monoclinic Cd1 Hg2 Te3 (C2) by PET-OMat-S (machine-learned potential) → volume per atom 34 Å^3/atom
tetragonal Be3 Co1 Mn1 Zn3 (P4̄m2) by MACE-MPA-0 (machine-learned potential) → volume per atom 11 Å^3/atom
tetragonal S1 Si1 Zr1 (P4/nmm), +1% biaxial strain in the (001) plane by revPBE → volume per atom 18 Å^3/atom; vs observed: unstrained S1 Si1 Zr1 (P4/nmm): volume = 16.95 Å³/atom (diffraction)
B2 IrAl (Pm3̄m) by GGA-PBE → volume per atom 14 Å^3/atom
cubic Al1 Co2 Mo1 (Fm3̄m), +3% uniaxial strain along [001] by LDA → volume per atom 12 Å^3/atom
tetragonal ordered CuIn₀.₅Al₀.₅S₂ (I4̄) by SevenNet-l3i5+D3(BJ) (machine-learned potential) → volume per atom 19 Å^3/atom
ZrTaSi2 (P21/m) by PET-OMat-S (machine-learned potential) → volume per atom 16 Å^3/atom
hexagonal Ag5 Sr2 Zn5 (P6mm), +0.5% biaxial strain in the (0001) plane by GGA-PBE → volume per atom 21 Å^3/atom
CuZr (Cm) by EAM (force field) (remark: doubtful: it relaxed to a cell whose proportions differ from the given one's by over 8%) → volume per atom 18 Å^3/atom
hexagonal Ag1 As1 Ca1 (P6̄2m), +1.6% biaxial strain in the (0001) plane by PBE+D3(BJ) → volume per atom 21 Å^3/atom; vs observed: unstrained Ag1 As1 Ca1 (P-62m): volume = 21.32 Å³/atom (diffraction)
enargite-type Cu₃PS₄ by PET-MAD-S 1.6+D3(BJ) (machine-learned potential) → volume per atom 17 Å^3/atom; vs observed: volume = 17.52 Å³/atom (diffraction)
cubic Si2 W1 (Fm3̄m) by WC → volume per atom 17 Å^3/atom; vs observed: Si2 W1 (I4/mmm): volume = 13.48 Å³/atom (diffraction)
Nb3Mo3AgAl (Pmm2), +1.2% uniaxial strain along [010] by GGA-PBEsol → volume per atom 16 Å^3/atom
SnTeO4 (Cmmm) by GGA-PBEsol → volume per atom 13 Å^3/atom
trigonal ordered MoS₀.₅Se₀.₅Te (P3m1), -2% biaxial strain in the (0001) plane by LDA → volume per atom 20 Å^3/atom
monoclinic ordered MgGe₀.₅Sn₀.₅N₂ (Pc), -1% biaxial strain in the (001) plane by PBE+D3(BJ) → volume per atom 13 Å^3/atom
argutite (GeO₂), +0.8% uniaxial strain along [100] by SevenNet-l3i5 (machine-learned potential) → volume per atom 10 Å^3/atom; vs observed: unstrained GeO2 (P42/mnm): volume = 9.26 Å³/atom (diffraction)
pyrochlore Y₂Hf₂O₇ (Fd3̄m) by MACE-MPA-0 (machine-learned potential) → volume per atom 13 Å^3/atom
cubic Hf3 Nb1 O8 (Pm3̄m) by r²SCAN → volume per atom 11 Å^3/atom
tetragonal ordered Sc₀.₆In₀.₄N (I4/mmm), +0.5% biaxial strain in the (001) plane by PET-MAD-S 1.6 (machine-learned potential) → volume per atom 12 Å^3/atom
rhombohedral F6 Li1 Sb1 (R3̄) by PET-OMat-S (machine-learned potential) → volume per atom 14 Å^3/atom
orthorhombic ordered Hf₀.₅Zr₀.₅O₂ (Pban) by SevenNet-0 (machine-learned potential) → volume per atom 12 Å^3/atom
trigonal ordered In₀.₂₅Ga₀.₇₅Se₀.₇₅S₀.₂₅ (P3m1), at 4 GPa by PBE+D3(BJ) → volume per atom 22 Å^3/atom
HfPtSi2 (Pmc21), -2.4% biaxial strain in the (010) plane by GGA-PBE → volume per atom 16 Å^3/atom
trigonal O2 Ti1 (P3₂21) by GGA-PBEsol → volume per atom 20 Å^3/atom; vs observed: O2 Ti1 (P42/mnm): volume = 10.39 Å³/atom (diffraction)
hexagonal In7 P1 (P6̄m2) by GGA-PBEsol → volume per atom 24 Å^3/atom
CLYC (Cs₂LiYCl₆), at 1.5 GPa by GGA-PBE → volume per atom 28 Å^3/atom; vs observed: Cs2LiYCl6 (Fm-3m) at ambient pressure: volume = 28.82 Å³/atom (diffraction)
trigonal ordered ZnS₀.₅Se₀.₅ (P3m1) by GGA-PBEsol → volume per atom 21 Å^3/atom
tetragonal Al1 La2 O6 Sc1 (P4/mmm) by PET-MAD-S 1.6 (machine-learned potential) → volume per atom 12 Å^3/atom
monoclinic ordered InP₀.₂₅As₀.₅Sb₀.₂₅ (Cm) by GGA-PBE → volume per atom 31 Å^3/atom
hcp Ru, at 6 GPa by EAM (force field) → volume per atom 13 Å^3/atom; vs observed: Ru (P63/mmc) at ambient pressure: volume = 13.55 Å³/atom (diffraction)
tetragonal Al8 Er1 Ni4 (I4/mmm) by GGA-PBE → volume per atom 14 Å^3/atom